First-principles data

At the DFT-PBE level, V2TaTiC4 in No. 13 shows a unit-cell edge length a of 5.240 Å, a b lattice parameter of 6.074 Å, a c-axis length of 5.253 Å, a calculated density of 7.981 g/cc, an average distance from each atom to its closest neighbor of 2.110 Å and a cell angle beta (conventional cell) of 109.5 deg.
According to DFT-PBEsol, GeSi7 in No. 146 has a unit-cell edge length a of 9.394 Å, a c-axis length of 5.745 Å, a calculated density of 3.054 g/cc and an average distance from each atom to its closest neighbor of 2.350 Å.
At the DFT-PBEsol level, Hf2CN in No. 166 shows a unit-cell edge length a of 3.219 Å, a c-axis length of 15.77 Å, a calculated density of 13.49 g/cc, an average distance from each atom to its closest neighbor of 2.271 Å, a d_min(N–first shell) of 2.285 Å and a longest N bond length in the first coordination shell of 2.285 Å.
According to DFT-PBEsol, CuAu-ordered Ga2AsSb (remark: without LO-TO splitting) has a maximum zone-center phonon frequency (no LO-TO splitting) of 240 1/cm.
At the DFT-PBEsol level, MgZn3O4 in No. 156 (+2.4% isotropic strain within the (0001) plane) shows a hole conductivity effective mass (directional harmonic mean) of 0.807 mₑ, an E_strained − E_unstrained of 8.384 meV/atom and a half-trace of the in-plane stress tensor (compression negative) of 4.588 GPa.
According to CHGNet 0.3.0 (machine-learned potential), yavapaiite-type BaGeP2O8 has an atomic volume of 13.6 Å3/atom. Measurements on it find a volume of 12.95 Å³/atom (293 K, diffraction).
At the DFT (r2SCAN) level, a sheet of MoSSe shows a conduction band minimum below the vacuum level of 4.20 eV.
According to PBEsol+SOC, TiZrN2 in No. 123 has a density of states within about 0.2 eV of the Fermi energy of 0.420 states/eV per atom and an average Fermi velocity of 7.296 10⁵ m/s.
According to AM05, Y4Pd4AlBi in No. 83 (uniaxially strained by -1.5% along [100]) has a density of states within about 0.2 eV of the Fermi energy of 0.574 states/eV per atom.
According to DFT-PBE, Ta2O5 (tantalum pentoxide) in No. 139 (under 1.5 GPa pressure) has a calculated minimum direct energy gap of 1.683 eV. Measurements on Ta2O5 (Amm2) at ambient pressure find a band gap of 4.0 eV (powder, diffuse reflectance).
According to MS2, body-centered cubic platinum has an atomic volume of 15.1 Å3/atom. In experiments on Pt (Fm-3m), the volume is 15.08 Å³/atom (diffraction).
According to MACE-MPA-0 (machine-learned potential), In2GaAlN4 in P3m1 has a ΔEf of -0.40 eV atom⁻¹.